First-principles data

We ran PBE on ordered In0.5Ga0.5N (space group P3m1) ((10-10) in-plane biaxial strain of +1.5%) (remark: without LO-TO splitting) and found that its top zone-centre optical mode is 599 cm^-1.
When In2AlSb3 (space group P3m1) (lattice fixed to that of Ga2AlSb3) is calculated with PBE (remark: without LO-TO splitting), the top zone-centre optical mode is 346 cm^-1.
When TaW (space group Cmmm) (+1.2% biaxial strain in the (001) plane) is calculated with rev-vdW-DF2 (remark: without LO-TO splitting), the top zone-centre optical mode is 192 cm^-1.
We ran PET-OMAD-S (machine-learned potential) on Pd6Ge2Si (space group P-6) (remark: without LO-TO splitting) and found that its top zone-centre optical mode is 323 cm^-1.
We ran MACE-MPA-0 (machine-learned potential) on ordered Hf0.25Zr0.25Ti0.5N (space group Pmmm) ((010) in-plane biaxial strain of -0.8%) (remark: without LO-TO splitting) and found that its top zone-centre optical mode is 606 cm^-1.
We ran LDA on ordered Cd0.5Zn0.5Se0.5Te0.5 (space group Pmm2) ((001) in-plane biaxial strain of +2%) (remark: without LO-TO splitting) and found that its top zone-centre optical mode is 191 cm^-1.
We ran PBEsol on MoN (space group P63/mmc) (-0.8% biaxial strain in the (0001) plane) (remark: without LO-TO splitting) and found that its top zone-centre optical mode is 623 cm^-1.
We ran PET-OMat-S (machine-learned potential) on In3BSb4 (space group Pm) (remark: without LO-TO splitting) and found that its top zone-centre optical mode is 495 cm^-1.
We ran revPBE on ordered In0.5Al0.5N (space group P3m1) (remark: without LO-TO splitting) and found that its top zone-centre optical mode is 689 cm^-1.
We ran PET-OMat-S (machine-learned potential) on WMo (space group Cmmm) (+1.6% uniaxial strain along [001]) (remark: without LO-TO splitting) and found that its top zone-centre optical mode is 232 cm^-1.
In experiments on SrTiO3 (Pm-3m), the highest zone-centre phonon is 546.1 cm⁻¹ (cubic perovskite, single crystal, 300 K, FTIR reflectivity). We ran PBEsol on cubic SrTiO3 (space group Pm-3m) (started as Pmmm) (remark: without LO-TO splitting) and found that its top zone-centre optical mode is 533 cm^-1.
Measurements on SnTiO3 (R-3) find a highest zone-centre phonon of 706 cm⁻¹ (powder, 300 K, Raman). When SnTiO3 (space group Amm2) is calculated with PBEsol (remark: without LO-TO splitting), the top zone-centre optical mode is 621 cm^-1.
We ran PET-OMat-S (machine-learned potential) on ordered TiTa0.5Nb0.5Ru2 (space group P4/mmm) (remark: without LO-TO splitting) and found that its top zone-centre optical mode is 259 cm^-1.
We ran PET-OMat-S (machine-learned potential) on dhcp Al (remark: without LO-TO splitting) and found that its top zone-centre optical mode is 302 cm^-1.
We ran MACE-MPA-0 (machine-learned potential) on BaMn2SbBi (space group P3m1) (remark: without LO-TO splitting) and found that its top zone-centre optical mode is 145 cm^-1.
We ran PBEsol on SnS (space group P-6m2) (remark: without LO-TO splitting) and found that its top zone-centre optical mode is 129 cm^-1.
We ran PBE on ordered Mg0.5Zn0.5O (space group R-3m) ((0001) in-plane biaxial strain of +2%) (remark: without LO-TO splitting) and found that its top zone-centre optical mode is 504 cm^-1.
Measurements on BN (hexagonal layered (h-BN), P63/mmc) find a highest zone-centre phonon of 1365 cm⁻¹ (powder, Raman spectroscopy). When w-BN (space group P63mc) is calculated with PBEsol+D3(BJ) (remark: without LO-TO splitting), the top zone-centre optical mode is 1125 cm^-1.
Measurements on H2FeO2 (P-3m1) find a highest zone-centre phonon of 3624 cm⁻¹ (powder, 295 K, infrared absorption). When brucite-type H2FeO2 is calculated with rev-vdW-DF2 (remark: without LO-TO splitting), the top zone-centre optical mode is 3599 cm^-1.
We ran PET-OMAD-S (machine-learned potential) on Zr3CN2 (space group C2/m) (remark: without LO-TO splitting) and found that its top zone-centre optical mode is 589 cm^-1.
We ran PET-OMat-S+D3(BJ) (machine-learned potential) on AlBNP (space group P-6m2) ((0001) in-plane biaxial strain of -0.75%) (remark: without LO-TO splitting) and found that its top zone-centre optical mode is 1062 cm^-1.
We ran revPBE on NiRu (space group P4/mmm) (lattice fixed to that of NiCu) (remark: without LO-TO splitting) and found that its top zone-centre optical mode is 275 cm^-1.
We ran MACE-MPA-0 (machine-learned potential) on BaSc2HfO6 (space group R32) (remark: without LO-TO splitting) and found that its top zone-centre optical mode is 709 cm^-1.
When In2GaSb2As (space group Cm) is calculated with PBE (remark: without LO-TO splitting), the top zone-centre optical mode is 226 cm^-1.